Calculated properties

KNbO3 (P4mm)
functional: GW (G0W0 from PBE)
computed bandgap energy: 2.8 eV

Cd4SSeTe2 (P3m1)
functional: PBE
remark: doubtful: the gap is so narrow that the bands may be crossed or inverted
computed bandgap energy: 0.1 eV

Ta2NbN3 (Imm2), +2.4% equibiaxial strain in (001), other strain components zero
functional: PBEsol
computed bandgap energy: 0.0 eV

rhombohedral BiFeO3 (R3c)
functional: HSE06
remark: not the ground state
computed bandgap energy: 2.8 eV

CdHgS2 (R3m)
functional: PBEsol+D3(BJ)
remark: doubtful: the gap is so narrow that the bands may be crossed or inverted
computed bandgap energy: 0.0 eV

4H diamond (C) (P6_3/mmc)
functional: AM05
computed bandgap energy: 4.4 eV
measured: C (phase not stated): band gap = 5.5 eV (indirect)

BaSi2 (P6/mmm), at 1 GPa
functional: PW91+SOC
computed bandgap energy: 0.0 eV
measured: BaSi2 (orthorhombic BaSi2 type, Pnma) at ambient pressure: band gap = 1.3 eV (300 K, indirect)

WS2 (P63/mmc), +2.4% biaxial strain in the (0001) plane
functional: HSE06
computed bandgap energy: 1.2 eV
measured: unstrained WS2 (2H, P63/mmc): band gap = 1.35 eV

HfPbSi2N4O2 (P1)
functional: GW (G0W0 from PBEsol)
computed bandgap energy: 2.5 eV

AuCuPtSn (F-43m)
functional: PW91
computed bandgap energy: 0.0 eV

MnCoS (P-43m)
functional: PBEsol
computed bandgap energy: 0.0 eV

CrO3 (Ama2), -1.5% uniaxial strain along [001]
functional: r2SCAN
computed bandgap energy: 2.1 eV
measured: unstrained CrO3 (Ama2): band gap = 2.0 eV

BaO2 (I4/mmm), using the SrO2 cell parameters
functional: HSE06
computed bandgap energy: 4.1 eV

RbLiBi2O4 (C2)
functional: HSE06@PBE
computed bandgap energy: 3.3 eV

CdIn2HfO6 (P-6m2)
functional: LDA
computed bandgap energy: 0.0 eV

LaRu3GeSi (P6_3/mmc)
functional: PBE
computed bandgap energy: 0.0 eV

TiSTe, free-standing 2D crystal, using the HfSTe cell parameters
functional: HSEsol
computed bandgap energy: 0.5 eV

Sr2InVO6 (Fm-3m), [110]–[001] shear strain: +2.25%
functional: PW91
computed bandgap energy: 1.7 eV

PTaC2 (R3m)
functional: HSE06
computed bandgap energy: 0.0 eV

Cs2NaSbCl6 (P4/mmm), P4/mmm ordering, 67% unlike pairs
functional: HSEsol
computed bandgap energy: 1.7 eV

HfGe2TiO8 (Pmm2), uniaxial [010] strain of +2%
functional: optB88-vdW
computed bandgap energy: 2.0 eV

MgNiCl4, free-standing 2D crystal
functional: r2SCAN+rVV10
computed bandgap energy: 2.6 eV

trigonal Se (P3_121), +3% equibiaxial strain in (0001), other strain components zero
functional: LAK
computed bandgap energy: 1.4 eV
measured: unstrained Se (gray, helical chains, P3121): band gap = 1.84 eV

Sc2GaAlO6 (Cm), uniaxial [010] strain of -3%
functional: r2SCAN+D3(BJ)-ATM
computed bandgap energy: 3.4 eV